Simulation summary

According to DFT (PBEsol), rhombohedral Ti2VMo2 [R-3m] has a density of states within about 0.2 eV of the Fermi energy of 1.268 states/eV per atom, a polycrystalline shear modulus in the Voigt-Reuss-Hill approximation of 51.17 GPa, an aggregate Young's modulus Y (VRH) of 140.5 GPa, a C11 of 245.0 GPa, a C12 of 155.1 GPa and a C13 of 144.2 GPa.

At the DFT (PBEsol) level, Pd2NiSn [P4/mmm] shows a density of states within about 0.2 eV of the Fermi energy of 0.470 states/eV per atom, a mean Fermi speed of 1.778 10⁵ m/s, a polycrystalline shear modulus in the Voigt-Reuss-Hill approximation of 73.00 GPa, an aggregate Young's modulus Y (VRH) of 193.0 GPa, a C11 of 250.1 GPa and a C12 of 148.8 GPa.

According to DFT (PBEsol), Hf3TiC4 [Pm-3m] has a density of states within about 0.2 eV of the Fermi energy of 0.136 states/eV per atom, a polycrystalline shear modulus in the Voigt-Reuss-Hill approximation of 188.8 GPa, an aggregate Young's modulus Y (VRH) of 452.2 GPa, a C11 of 534.2 GPa, a C12 of 107.0 GPa and a C44 of 173.8 GPa.

According to HSE03, monoclinic K6Cd3O [C2/m] has a density of states within about 0.2 eV of the Fermi energy of 0.466 states/eV per atom.

According to DFT (PBEsol), Ta2Ti3CN4 [P3m1] has a density of states within about 0.2 eV of the Fermi energy of 0.591 states/eV per atom, a spin polarisation near the Fermi level of 24.62 %, a polycrystalline shear modulus in the Voigt-Reuss-Hill approximation of 126.2 GPa, an aggregate Young's modulus Y (VRH) of 331.0 GPa, a C11 of 553.0 GPa and a C12 of 170.1 GPa.

At the HSE06 hybrid DFT level, Pd3Ag [Cmmm] shows a density of states within about 0.2 eV of the Fermi energy of 0.788 states/eV per atom and a mean Fermi speed of 4.228 10⁵ m/s.

At the vdW-DF2 level, PtNiCu2 [P4/mmm] shows a density of states within about 0.2 eV of the Fermi energy of 1.352 states/eV per atom, a direction-averaged ω_p of 5.554 eV, an in-plane Drude plasma frequency of 5.933 eV, a c-axis Drude plasma frequency of 4.705 eV, a mean ρ_0 × λ over crystal directions of 8.064 10⁻¹⁶ Ω m² and a ρλ figure of merit for basal-plane transport of 6.919 10⁻¹⁶ Ω m².

At the rSCAN level, MoSi2-type Au2Al (+1% equibiaxial strain in (001), other strain components zero) shows a density of states within about 0.2 eV of the Fermi energy of 0.233 states/eV per atom and a mean Fermi speed of 12.14 10⁵ m/s.

At the HISS level, trigonal Nb3VP4 [P3m1] shows a density of states within about 0.2 eV of the Fermi energy of 0.452 states/eV per atom.

At the HSEsol+SOC level, orthorhombic AgIn [Pmma] shows a density of states within about 0.2 eV of the Fermi energy of 0.218 states/eV per atom and a mean Fermi speed of 10.32 10⁵ m/s.

At the WC level, tetragonal Sc3RhIn2 [P4/mmm] shows a density of states within about 0.2 eV of the Fermi energy of 0.642 states/eV per atom.

At the r²SCAN-L level, tetragonal Hf4Al [I4/m] shows a density of states within about 0.2 eV of the Fermi energy of 1.169 states/eV per atom.

In experiments on ZrN (Fm-3m), the plasma energy is 8.07 eV (film, 295 K, Drude-Lorentz fit to published optical spectra), the plasma energy is 7.35 eV (film, 295 K, Drude-Lorentz fit to published optical spectra) and the plasma energy is 7.66 eV (film, 295 K, Drude-Lorentz fit to published optical spectra). At the r²SCAN+D3(BJ) level, cubic zirconium(III) nitride (under biaxial strain of +1.5% in the (111) plane) shows a density of states within about 0.2 eV of the Fermi energy of 0.322 states/eV per atom, a mean Fermi speed of 10.28 10⁵ m/s, a direction-averaged ω_p of 8.788 eV, an in-plane Drude plasma frequency of 8.776 eV, a c-axis Drude plasma frequency of 8.811 eV and a mean ρ_0 × λ over crystal directions of 6.782 10⁻¹⁶ Ω m².

At the r²SCAN+D3(BJ) level, hexagonal LaAuSn [P63mc] (under biaxial strain of -1% in the (0001) plane) (remark: doubtful: the average over energy may be far from the value at the Fermi level itself, and can even change the other way) shows a density of states within about 0.2 eV of the Fermi energy of 0.264 states/eV per atom.

At the DFT (PBEsol) level, Pt2Au [I4/mmm] shows a density of states within about 0.2 eV of the Fermi energy of 1.270 states/eV per atom, a mean Fermi speed of 3.627 10⁵ m/s, a direction-averaged ω_p of 6.347 eV, an in-plane Drude plasma frequency of 6.614 eV, a c-axis Drude plasma frequency of 5.776 eV and a mean ρ_0 × λ over crystal directions of 6.216 10⁻¹⁶ Ω m².

According to HISS, Zr2Mo2C3 [R-3m] has a density of states within about 0.2 eV of the Fermi energy of 0.269 states/eV per atom.